formula, space group, case, lab value, functional, V/N [Å³/atom]
triclinic C12H10CuN12, P-1, +0.75% biaxial strain in the (001) plane, "unstrained C12H10CuN12 (P-1): volume = 10.92 Å³/atom (293 K, diffraction)", PET-OMat-S+D3(BJ) (machine-learned potential), 11
C7H6P2, P21, -, -, HSE06+D3, 12
tetragonal ZnO, I4/m, -, "ZnO (P63mc): volume = 11.90 Å³/atom (293 K, diffraction)", WC, 14
monoclinic ordered Ta0.5Nb0.5VGe0.5Si0.5, Pm, -, -, PET-OMat-S (machine-learned potential), 15
orthorhombic ordered Mg0.25Cd0.75O, Cmmm, Immm order, -, r²SCAN+D4, 12
monoclinic ordered AlP0.25As0.25Sb0.5, Cm, -, -, DFT (r2SCAN), 25
orthorhombic K2ZnS2, Ibam, -, -, DFT (PBEsol), 25
rhombohedral InSnTe, R-3m, -, -, SevenNet-l3i5+D3(BJ) (machine-learned potential), 35
monoclinic In4PbGe3Te4, Pm, +2.25% biaxial strain in the (001) plane, -, r²SCAN+D3(BJ), 34
tetragonal LiYO2, P4/nmm, -, LiYO2 (P21/c): volume = 12.87 Å³/atom (diffraction), DFT-LDA, 12
tetragonal FeCo5Ga4, P4/mmm, -0.8% biaxial strain in the (100) plane, -, DFT (PBEsol), 11
Zn2CrAl3O8, R-3m, -, -, rigid-ion Morse (force field), 10
rhombohedral CoAu6, R-3m, -, -, DFT (PBEsol), 16
trigonal CaZrTeO6, P312, -, -, PET-OMat-S (machine-learned potential), 14
trigonal Co5Cu4Ge2Sb, P3m1, -, -, PET-OMat-S (machine-learned potential), 13
BaNiO3-type BaTiSe3, -, -, -, DFT-LDA, 24
Cu2ScIn5P4S4, I-42m, -, -, DFT (PBEsol), 23
LaLuCu2O6, R32, at 12 GPa, -, r²SCAN-L, 10
monoclinic Ti3MoSi4, Pm, -3% biaxial strain in the (001) plane, -, DFT (PBEsol), 14
Y2ZrO2, I4/mmm, -, -, hybrid DFT (HSE06), 22
rhombohedral ordered In0.75Ga0.25Se, R3m, -, -, rev-vdW-DF2, 29
triclinic Pd4In3Sn3, P-1, -, -, PET-OMat-S (machine-learned potential), 21
orthorhombic La4NiO8, Cmmm, -, -, PET-OMAD-S (machine-learned potential), 14
monoclinic ordered In0.375Ga0.5Al0.125N, Pm, -, -, DFT (r2SCAN), 13
orthorhombic Au2GeSe3, Cmc2_1, +0.75% biaxial strain in the (100) plane, -, r²SCAN+D3(BJ), 26
monoclinic SiO2, Cc, -, volume = 14.74 Å³/atom (diffraction), non-SCC DFTB (tight binding), 14
trigonal CdSrSc4O8, P-31m, -, -, MACE-MPA-0 (machine-learned potential), 17
monoclinic ordered In0.6Al0.4Sb0.6As0.4, Cm, +2% biaxial strain in the (001) plane, -, DFT (PBEsol), 30
In5GaP3Sb3, P3m1, -, -, AM05, 29
SrMg2Hg2, I4/mmm, +2.4% biaxial strain in the (100) plane, -, HISS, 27
MgLa2GeO6, R-3, -3% biaxial strain in the (0001) plane, -, DFT (PBEsol), 11
trigonal SrCd2Sb2, P-3m1, -, volume = 30.04 Å³/atom (diffraction), DFT (PBEsol), 30